Computed values

Task: estimate the PBE result for the Cd1 Hg1 S1 Se1 (11-20) surface in R3m, no. 160 (slab thickness = 6.5 Å).
Answer: electron affinity 4.52 eV

Q: What does TPSS give for the (11-20) surface of In2GaAlN4 in P3m1 (8.4 Å film)?
A: The electron affinity is 4.43 eV.

Q: What does r2SCAN+rVV10 give for an ultrathin sheet of F12 Mn1 Sb2 in P-1, no. 2 (2 ML)?
A: The electron affinity is 5.77 eV.

Q: What does r2SCAN give for the (11-20) surface of HgCd2S2Se in P3m1 (6.4 Å film)?
A: The electron affinity is 4.29 eV.

Q: What does rev-vdW-DF2 give for an ultrathin sheet of Mo1 Se1 Te3 W1 in Pm, no. 6 (number of layers: 1) (remark: doubtful)?
A: The electron affinity is 4.09 eV.

Q: What does PBE+D3 give for a sheet of Ga2SeS in P3m1 (2 layers) (remark: doubtful)?
A: The electron affinity is 4.25 eV.

Task: estimate the PBE0+D3(BJ)-ATM result for an ultrathin sheet of Al3 Ga5 S4 Se2 Te2 (remark: doubtful).
Answer: electron affinity 3.21 eV

Task: estimate the PBE result for the α-Ga2O3 (0001) surface (slab thickness = 6.7 Å).
Answer: electron affinity 4.17 eV
In the lab, Ga2O3 (C2/m) shows an electron affinity of 4 eV.

Q: What does PBE+D4 give for the zinc blende ZnSe (1 1 0) surface in F-43m, no. 216 (slab thickness = 6.0 Å)?
A: The electron affinity is 3.63 eV.
When it is measured, the electron affinity is 4.12 eV ((110) face, photoemission ionisation energy minus band gap).

Task: estimate the r2SCAN result for the Ge1 Ti1 (0001) surface in P63/mmc, no. 194 (slab thickness = 7.6 Å).
Answer: electron affinity 4.44 eV

Q: What does PBE give for the anatase TiO2 (1 1 0) surface (slab thickness = 9.3 Å)?
A: The electron affinity is 4.50 eV.
Experimentally, TiO2 (anatase, I41/amd) has an electron affinity of 4.1 eV (conduction band minimum relative to vacuum).

Task: estimate the PW91 result for the cubic Mg2Ge (1 1 1) surface (slab thickness = 3.7 Å).
Answer: electron affinity 2.96 eV

Q: What does HSE06@PBE give for the Hf1 O4 Zr1 (0 0 1) surface in P21/m, no. 11 (slab thickness = 14.3 Å) (remark: doubtful: the cells may differ in a second way, such as a distortion that only some of them made, so their differences needn't come from the stated change)?
A: The electron affinity is 1.43 eV.

Q: What does PBEsol give for the Bi1 Li3 (0001) surface in P63/mmc, no. 194 (slab thickness = 8.5 Å)?
A: The electron affinity is 2.12 eV.

Task: estimate the PBE result for the As3 Ga5 P2 (1 0 0) surface in Imm2, no. 44 (slab thickness = 3.9 Å).
Answer: electron affinity 3.49 eV

Q: What does r2SCAN give for the cubic AlAs (1 1 0) surface (slab thickness = 8.1 Å)?
A: The electron affinity is 4.16 eV.
In experiments on AlAs (F-43m), the electron affinity is 3.5 eV (300 K).

Q: What does r2SCAN+D4 give for an ultrathin sheet of Bi4 Br1 Cl3 O4 in Amm2, no. 38 (number of layers: 1)?
A: The electron affinity is 4.61 eV.

Task: estimate the PBE+D4 result for the Al2 As4 In3 N1 (0 1 0) surface in R3m, no. 160 (slab thickness = 4.0 Å).
Answer: electron affinity 3.72 eV

Q: What does PBE give for the Ge1 Si1 (0 1 0) surface in Ama2, no. 40 (slab thickness 5.5 Å, H-passivated)?
A: The electron affinity is 3.29 eV.

Q: What does PBE give for a film with its surfaces parallel to the (11-20) planes of Al2 C1 Te1 (~7 Å thick, indexed on the ordered crystal's axes)?
A: The electron affinity is 3.86 eV.

Q: What does HSE06 give for the (100) surface of ZrTiO4 in Pmma (9.7 Å film)?
A: The electron affinity is 3.62 eV.

Task: estimate the PBEsol result for an ultrathin sheet of Ge5 P6 Si1.
Answer: electron affinity 4.07 eV

Task: estimate the AM05 result for the As1 In5 P4 (11-20) surface in R3m, no. 160 (slab thickness = 4.2 Å).
Answer: electron affinity 3.32 eV

Q: What does HSE06@PBE give for the (001) surface of YNbO4 in P2/c (10.5 Å film)?
A: The electron affinity is 2.87 eV.

Task: estimate the vdW-DF-cx result for the As1 Na1 Zn1 (1 0 0) surface in P4/nmm, no. 129 (slab thickness = 8.2 Å).
Answer: electron affinity 3.02 eV

Task: estimate the optB86b-vdW result for an ultrathin sheet of Bi3 Sb1 Te6.
Answer: electron affinity 4.64 eV

Q: What does PBEsol+D3(BJ) give for a sheet of Sn2SSe3 in Pm (2 layers) (remark: doubtful)?
A: The electron affinity is 5.40 eV.

Q: What does r2SCAN give for an ultrathin sheet of Al1 Cl1 O1 in Pmmn, no. 59 (3 ML)?
A: The electron affinity is 1.56 eV.

Q: What does PBE give for the Ir1 O4 W1 (1 0 0) surface in P-421m, no. 113 (slab thickness = 9.2 Å)?
A: The electron affinity is 5.05 eV.

Q: What does HSE06 give for the Cd1 Cl3 K1 (0 1 0) surface in Pnma, no. 62 (slab thickness = 8.1 Å)?
A: The electron affinity is 3.04 eV.

Task: estimate the LDA result for an ultrathin sheet of alpha-GeS (number of layers: 1).
Answer: electron affinity 3.52 eV
Experimentally, GeS (Pnma) has an electron affinity of 4.11 eV (photoemission ionisation energy minus band gap).

Task: estimate the PBE result for the (100) surface of Mg5CdO6 in C2/m (9.2 Å film).
Answer: electron affinity 3.44 eV